Simulation summary

| Crystal | Space group | Method | Remark | Formation energy [eV/atom] | lab value |
|---|---|---|---|---|---|
| trigonal In2Ga2S2TeSe | P3, no. 143 | PET-MAD-S 1.6+D3(BJ) (machine-learned potential) | - | -0.61 | - |
| AuCu7O4 | P2/m | WC | - | -0.34 | - |
| CsRbTiCl6 | F-43m | r²SCAN | doubtful: it includes the strain energy of another functional's geometry | -2.11 | - |
| Pd5Mg3 | Pbam | PW91 | doubtful: it includes the strain energy of another functional's geometry | -0.67 | - |
| Ni2Au2CdGe | P-6m2 | PBE | - | 0.02 | - |
| rhombohedral Ba2NI | R-3m, no. 166 | LAK | - | -1.25 | - |
| monoclinic In3Li5O4 | C2/m, no. 12 | PBE | - | -1.19 | - |
| monoclinic Sc4InGaN6 | C2/m, no. 12 | LDA | doubtful: it includes the strain energy of another functional's geometry | -1.78 | - |
| β-silicon nitride | P63/m, no. 176 | PET-MAD-S 1.6+D3(BJ) (machine-learned potential) | - | -1.36 | formation enthalpy = -828 kJ/mol (powder, 298.15 K, fluorine combustion calorimetry) |
| Sb2Sr2MgFe2O8 | I4/mmm | optB88-vdW | doubtful: it includes the strain energy of another functional's geometry | -2.03 | - |
| tetragonal sodium peroxide | P42/mmc, no. 131 | PBEsol | - | -0.70 | Na2O2 (P-62m): formation enthalpy = -504.6 kJ/mol (298 K) |
| NaLaTiO4 | I4mm | SevenNet-l3i5 (machine-learned potential) | - | -2.96 | - |
| Pb3HfZr2O9 | Cmmm | BLYP | - | -2.66 | - |
| TiW3 | P2/m | r2SCAN+rVV10 | - | -0.05 | - |
| BaAl4Si3 | P4/mmm | PET-MAD-S 1.6 (machine-learned potential) | - | -0.15 | - |
| rock salt hafnium monocarbide | - | PBEsol | - | -1.03 | formation enthalpy = -226 kJ/mol, or -1.17 eV/atom (298 K) |